Simulation summary

Formula; Space group; Case; Theory; Remark; Result; experiment
Zr3Pd2NiAl3; P-62m, no. 189; uniaxial strain ∥ [11-20]: +1%; PBEsol; -; "density of states within about 0.2 eV of the Fermi level 0.477 states/eV per atom; energy relative to the unstrained cell 0.686 meV/atom; uniaxial stress, positive in tension 1.423 GPa"; -
Ta2Co3NiSi6; R3m, no. 160; at 12 GPa; r2SCAN; -; change in volume -5.479 %; -
NaLi2IrH6; P-3m1, no. 164; -; LDA; -; "elastic constant C33 88.24 GPa; elastic constant C44 4.71 GPa; Poisson's ratio (Hill average) 0.264"; -
B2 NiMn; -; -; LDA; -; "density of states within about 0.2 eV of the Fermi level 0.975 states/eV per atom; mean Fermi velocity 2.984 10⁵ m/s; spin polarisation near the Fermi level -40.38 %; largest spin moment on one atom 3.273 μB; magnetocrystalline anisotropy (positive for an easy axis) 0.000 meV/atom; magnetocrystalline anisotropy per volume (positive for an easy axis) 0.000 MJ/m³"; -
IrPt3; P4/nmm, no. 129; -; r2SCAN; doubtful: it includes the strain energy of another functional's geometry; formation energy 0.02 eV per atom; -
C14H8Se2; Pbca, no. 61; at 2 GPa; HSE06+D3; -; calculated band gap 3.11 eV; -
CoNi3; I4/mmm, no. 139; -; HISS; -; net magnetic moment 1.05 μB per atom; Co0.25Ni0.75 (alloy, fcc, Fm-3m): saturation moment per atom = 0.876 μB (298 K)
C4H9PO4Se; Pc, no. 7; -; HSE06+D3; -; volume 11.3 Å³ per atom; -
PuZn2; Fd-3m, no. 227; -; r2SCAN; -; volume 18.8 Å³ per atom; volume = 19.47 Å³/atom (diffraction)
Nb3B4; Immm, no. 71; -; OFR2; -; calculated band gap 0.00 eV; band gap = 0 eV (metallic, no gap)
Fe2MnPdNi4; P4/mmm, no. 123; -; PBEsol; -; "density 9.255 g/cm³; mean distance to the nearest neighbour 2.499 Å; lattice constant a 3.571 Å; lattice constant c 7.144 Å; mean distance from the Mn site to its 12 nearest neighbours 2.502 Å"; -
LaAuO2; Pnnm; +1.5% biaxial strain in the (010) plane; MN12-SX; -; calculated smallest direct gap 3.552 eV; -
copper fluorosilicate; R-3, no. 148; -; r2SCAN; -; volume 10.8 Å³ per atom; -
FePt3Ni2; P1, no. 1; ordered, space group P1; SevenNet-l3i5 (machine-learned potential); -; "transverse speed of sound in a polycrystal 1.900 km/s; elastic Debye temperature 266.1 K"; -
Sr2MnGe2OS6; P-42_1m, no. 113; moments aligned ferromagnetically; AM05; -; net magnetic moment 0.42 μB per atom; -
In3AuAl2Sb6; Pmm2, no. 25; in the In3GaAl2Sb6 lattice; PBEsol; -; density of states within about 0.4 eV of the Fermi level 0.365 states/eV per atom; -
Sr2LaMn2O7; I4mm, no. 107; ferromagnetic (110) sheets with alternating magnetization; SOGGA11; -; net magnetic moment 0.00 μB per atom; -
AlAsS2; P2/c, no. 13; -; PBEsol; -; mean distance from the As site to its 2 nearest neighbours 2.501 Å; -
C8H6S2; P2_1/c, no. 14; -; r2SCAN+D3(BJ); -; lowest optical phonon at the zone centre (negative if imaginary) 35.62 cm⁻¹; -
KBiSTe; R3m, no. 160; -; ωB97X; -; calculated smallest direct gap 6.430 eV; -
V4Mo3Cu; P4/mmm, no. 123; -; r2SCAN; -; volume 14.0 Å³ per atom; -
Sc2BiSbO8; Cmmm; -; PBEsol; without LO-TO splitting; highest zone-center phonon frequency 722 cm⁻¹; -
Ag4HgGe2Te7; Cc, no. 9; -; MACE-MPA-0+D3(BJ) (machine-learned potential); -; bulk modulus 35 GPa; -
Ti2TaNbCo4Al4; Cm, no. 8; +3% biaxial strain parallel to (001); PET-OMat-S (machine-learned potential); -; volume 14.6 Å³ per atom; -